DFT results

compound, symmetry, case, observed, theory, remark, result
Ni₂P (dinickel phosphide), P6̄2m, -, formation enthalpy -44 kcal/mol (298 K), r2SCAN, -, formation energy -0.49 eV per atom
Ba₃Ga₃TaSi₂O₁₄ (barium tantalum gallium silicate), P321, -, -, r2SCAN, -, ε_elec from r2SCAN 3.31
Y3Al4, Immm, -, -, r2SCAN, -, G-modulus 52 GPa; Young's modulus E 124 GPa
Sc2GaSn3, Amm2, spin-orbit: if heavy, -, "the Boltzmann equation for a metal (on r2SCAN's electron-phonon coupling, with PBEsol's spin-orbit correction)", -, "phonon-limited electrical resistivity at 300 K 25.82 uOhm cm; minimum over directions of the phonon-limited resistivity ρ at 300 K (r2SCAN, with SOC correction if any) 18.50 uOhm cm; resistivity anisotropy ρ_max/ρ_min (r2SCAN, with any spin-orbit correction) 1.95; electron MFP at 300 K (r²SCAN, incl. SOC correction if any) 5.9 nm; r2SCAN Drude scattering time τ of electrons at 300 K, including any SOC correction 7.5 fs; electrical resistivity of a square nanowire 8 nm wide at 300 K (r2SCAN, with any SOC correction) 30.7 uOhm cm"
ScZr₃, P6₃/mmc, -, -, r2SCAN, -, G-modulus 46 GPa; Young's modulus E 118 GPa
YFe₁₀Si₂, Immm, -, "YFe10Si2 (ThMn12 type, I4/mmm): saturation moment per atom 1.082 μB (77 K)", r2SCAN, -, net spin moment 1.86 Bohr magnetons per atom
Ti₂NCl₂ MXene, -, -, -, vdW-DF3-opt2, -, volume per atom 15.0 Å³ per atom
zinc aluminate spinel, -, -, "thermal conductivity 27.3 W/(m K) (ceramic, 97.0% dense, xenon flash)", HSE06, -, "lattice thermal conductivity κa at 300 K (Boltzmann transport, HSE06 hybrid functional) 29.45 W m-1 K-1; lattice contribution to the thermal conductivity along b at 300 K (Boltzmann transport, HSE06 hybrid functional) 29.45 W m-1 K-1; c-axis lattice thermal conductivity at 300 K from the Boltzmann transport equation with HSE06 29.45 W m-1 K-1; HSE06 BTE mean free path Λ50 at 50% thermal conductivity accumulation at 300 K 114.4 nm; directionally averaged lattice thermal conductivity κL of the isotopically pure crystal at 300 K from the HSE06 phonon BTE 30.33 W m-1 K-1; proportion of heat-carrying phonon scattering due to 4-phonon interactions at 300 K (Peierls-Boltzmann equation, HSE06 hybrid functional) 2.7 %"
FeOsSi₂, P2₁, -, -, r2SCAN, -, G-modulus 111 GPa; Young's modulus E 286 GPa
LiScGe2O6, Pbca, -, -, HSE06, -, calculated bandgap energy 5.72 eV
La₃Mg₂TaO₉, P2₁/c, -, "LaMg0.6667Ta0.3333O3 (alloy, perovskite): optical gap 4.6 eV (powder, diffuse reflectance)", HSE06, -, calculated bandgap energy 5.27 eV
NbTe₄Br, P1̄, "wavelength: 355, thickness: 2000, diameter: 50, bias: 3, gap: HSE06, bands: semilocal", -, "a photodiode's simulation (drift-diffusion, with HSE06's gap and AMSET on r2SCAN's bands)", -, photodiode cut-off frequency 0.76 GHz; quantum efficiency η at λ = 355 nm 100 %; product of 3 dB bandwidth and QE 0.76 GHz; saturation current density J_sat 66.3 A/cm²
PmMgIn2, P4/mmm, -, -, r2SCAN+rVV10, -, volume per atom 24.6 Å³ per atom
LiTlPbO4, Imma, (110) surface, -, r2SCAN, -, γ_surf 0.69 J/m^2
ZnHf₂O₅, Cmcm, -, -, HSE06, -, volume per atom 13.4 Å³ per atom
BaInGeH, P3m1, -, -, "derived from AMSET without the carriers' screening of phonons (r2SCAN's bands fitted to HSE06's, with spin-orbit coupling), and from the phonons' Boltzmann equation (r2SCAN)", -, p-type zT_max at 600 K with κ_lat extrapolated from 300 K 0.245
Ga₂V₃O₈, C2/c, -, -, r2SCAN+U, the magnetic order is undecided, net spin moment 0.08 Bohr magnetons per atom
GaPO₄ (gallium(III) phosphate), C222₁, -, GaPO4 (P3121): electronic permittivity 2.57 (optical), B3LYP, -, high-frequency dielectric constant 2.27; minimum optical phonon frequency at q = 0 48 cm-1; maximum zone-center phonon frequency with LO-TO splitting 1214 cm-1
(101̄1) Zr₂N surface, P3̄1m, -, -, r2SCAN, -, γ_surf 2.04 J/m^2
La₅Ni₆, Cmmm, -, -, r2SCAN, -, G-modulus 13 GPa; Young's modulus E 36 GPa
(5 1 0) AgZnInTe₃ surface, C222₁, -, -, r2SCAN+rVV10, -, γ_surf 0.47 J/m^2
MnRhSi, Pnma, -, -, r2SCAN, -, mass per unit volume 7.40 g cm⁻³; ΔE vs. competing phases -86 meV per atom; cohesive energy of the solid 5.17 eV per atom; DOS at EF 0.26 per eV per atom
Tl3NbS4, I-43m, -, -, HSE06+D3, -, volume per atom 27.0 Å³ per atom
K₂AlF₅ (dipotassium pentafluoroaluminate), P4/mmm, (1 1 0) face, -, r2SCAN+rVV10, -, γ_surf 0.49 J/m^2
SrZnAs₂O₇, P2₁/c, -, -, r2SCAN, -, formation energy -1.91 eV per atom
MgHgZn2S4, I-42m, -, -, r2SCAN, -, mass per unit volume 4.62 g cm⁻³; ΔE vs. competing phases 30 meV per atom; cohesive energy of the solid 3.04 eV per atom
MgBeSn₂P₄, I4̄, -, -, r2SCAN, -, "largest eigenvalue of κ_lat (r2SCAN, phonon BTE, T = 300 K) 20.93 W m-1 K-1; mean κ_lat at 300 K with no phonon–isotope scattering (r2SCAN phonon BTE) 22.52 W m-1 K-1; τ_4ph⁻¹/τ_tot⁻¹ for heat-carrying modes (r2SCAN-BTE, T = 300 K) 6.1 %; phonon mean-free-path at a normalised accumulated thermal conductivity of 0.5 at 300 K (Peierls–Boltzmann equation, r²SCAN) 281.4 nm; κL along a at 300 K (BTE, r2SCAN) 20.93 W m-1 K-1; lattice thermal cond. κ_latt ∥ b (T = 300 K, r2SCAN, Boltzmann eq.) 20.93 W m-1 K-1"
wurtzite-stannite CZSiS, -, -, "smallest direct gap 3.32 eV (wurtz-stannite, 300 K)", HSE06, -, calculated lowest direct bandgap 2.68 eV
Ca₄CdO₅, R3̄m, temperature: 300, -, "Boltzmann equation in PET-MAD, on a structure that the potential relaxed and DFT didn't", -, "ratio of coherences' conductivity κC to total lattice thermal conductivity at 300 K (Boltzmann equation, machine-learned force field) 6.00 %; relative contribution of four-phonon processes to the scattering of heat-carrying modes at 300 K, from the Boltzmann transport equation with a machine-learned potential 10.0 %; κ-weighted median phonon MFP (MLIP, BTE, 300 K) 10.3 nm; lattice contribution to the a-axis thermal conductivity at 300 K (MLFF + BTE) 9.53 W m-1 K-1; lattice thermal conductivity along the b axis at 300 K from the Boltzmann transport equation with a machine-learning potential 9.53 W m-1 K-1; lattice thermal conductivity along the c axis at 300 K (BTE, MLIP) 4.08 W m-1 K-1"
rutile tantalum(IV) oxide, -, -, -, G0W0 from r2SCAN, -, band narrowing at EF from r2SCAN to G0W0 0.00 %; occupied band width W_occ (G0W0 starting from r²SCAN) 1.98 eV; Z(EF) from r2SCAN-based G0W0 0.652
(011̄3) La₂SeS₂ surface, P3̄m1, -, -, r2SCAN, -, γ_surf 0.61 J/m^2
PtGe₂ (platinum digermanide), Pnnm, -, -, r2SCAN, -, mass per unit volume 10.62 g cm⁻³; ΔE vs. competing phases 16 meV per atom; cohesive energy of the solid 4.79 eV per atom; DOS at EF 0.34 per eV per atom